vaterite CaCO3 (C2 model): theory against experiment

Volume: experiment: 12.37 Å³/atom (diffraction) | calculated: r2SCAN meta-GGA 12.46 Å³/atom; r²SCAN0 12.34 Å³/atom